Simulation summary

DFT-r2SCAN gives HfTi2 (space group No. 191) a volume per atom of 19 Å³/atom.

DFT-r2SCAN predicts that Ti4VSi3 (space group No. 162) has a volume per atom of 15 Å³/atom.

DFT-r2SCAN predicts that Ca2InN (space group No. 63) has a volume per atom of 22 Å³/atom. As measured, Ca2InN (Cmcm) has a volume of 22.16 Å³/atom (diffraction).

DFT-r2SCAN gives Fe2Ir (space group P4/mmm) a volume per atom of 13 Å³/atom.

DFT-r2SCAN predicts that BiNb2O6 (space group No. 12) has a volume per atom of 14 Å³/atom.

r2SCAN+rVV10 predicts that Zr4PSe5 (space group C2/m) has a volume per atom of 23 Å³/atom.

vdW-DF3-opt2 gives BiOS (space group No. 139) a volume per atom of 19 Å³/atom.

HSE06+D3 predicts that BiGaSe3 (space group No. 40) has a volume per atom of 27 Å³/atom.

r2SCAN+rVV10 predicts that In2Te2Se (space group No. 9) has a volume per atom of 34 Å³/atom.

DFT-r2SCAN predicts that Ti5CuSn3 (space group No. 193) has a volume per atom of 18 Å³/atom.

DFT-HSE06 gives AgHg2BS4 (space group Pmn21) a volume per atom of 21 Å³/atom.

DFT-r2SCAN predicts that La4N (space group No. 221) has a volume per atom of 29 Å³/atom.

r2SCAN+rVV10 gives NiIn8Ga7Sb16 (space group No. 42) a volume per atom of 31 Å³/atom.

DFT-r2SCAN predicts that Fe3Co2Al3 (space group R3m) has a volume per atom of 12 Å³/atom.

DFT-r2SCAN predicts that BaLaAlO4 (space group No. 19) has a volume per atom of 15 Å³/atom.

DFT-r2SCAN gives Er5Sc2Pd2Te2 (space group No. 44) a volume per atom of 25 Å³/atom.